First-principles data

Task: estimate the LAK result for ilmenite-type magnesium metatitanate.
Answer: a-axis lattice constant 5.074 Å and lattice constant c 13.923 Å
In the lab, it shows a = 5.054, c = 13.898 Å (ilmenite, ceramic, hexagonal setting, X-ray diffraction).